Simulation summary

When Pd6GeSi2 [P-62m, hexagonal] (+3% biaxial strain parallel to (0001)) is calculated with r2SCAN+rVV10, the density of states within about 0.2 eV of the Fermi level is 0.200 states/eV per atom. We ran LDA on beta-Si3N4 (+2.25% biaxial strain parallel to (0001)) and found that its computed smallest direct gap is 4.445 eV. In experiments on unstrained Si3N4 (γ, spinel, Fd-3m), the band gap is 5.05 eV (direct). When CuAgS [Cmcm, orthorhombic] (-1.2% [100] uniaxial strain) is calculated with r2SCAN, the volume is 18 Å³/atom. Measurements on unstrained CuAgS (Cmcm) find a volume of 18.00 Å³/atom (diffraction). When MoHfO5 [Pmn21, orthorhombic] (under an applied pressure of 2 GPa) is calculated with PBEsol, the longest distance from O to its first shell of neighbours is 2.029 Å and the change in volume is -1.239 %. When K2Se3 [Cmc21, orthorhombic] (-1% biaxial strain parallel to (010)) is calculated with LDA, the mean electron effective mass is 0.58 m_e. When alpha-MoHg2O4 (+1.6% [001] uniaxial strain) is calculated with rev-vdW-DF2, the computed smallest direct gap is 1.707 eV. When fluorite CdF2 [Fm-3m] (-3% uniaxial strain along [110]) is calculated with PBEsol, the mean electron effective mass is 0.37 m_e. When unstrained CdF2 (Fm-3m) is measured, the electron mass is 0.4 m_e. When CuAsCl4 [C2/m, monoclinic] is calculated with LDA (remark: doubtful: it includes the strain energy of another functional's geometry), the formation energy is -0.7 eV/atom. We ran r2SCAN on Al10WNb [P312, trigonal] (+1% biaxial strain parallel to (0001)) and found that its volume is 16 Å³/atom. When K2TlScBr6 [Fm-3m] (at 2 GPa) is calculated with PBEsol, the lattice constant a is 11.07 Å, the density is 3.950 g/cm³, the mean distance to the nearest neighbour is 2.884 Å, the shortest distance from K to its first shell of neighbours is 3.919 Å, the longest distance from K to its first shell of neighbours is 3.919 Å and the change in volume is -8.184 %. We ran r2SCAN on Ti2V2Si3Pd [Pm] (+2% uniaxial strain along [001]) and found that its density of states within about 0.2 eV of the Fermi level is 0.676 states/eV per atom, its energy relative to the unstrained cell is 2.270 meV/atom and its uniaxial stress, positive in tension is 2.562 GPa. We ran LDA on MoWSe4 [P-6m2, hexagonal] and found that its hole mass (harmonic mean over directions) is 0.868 m_e.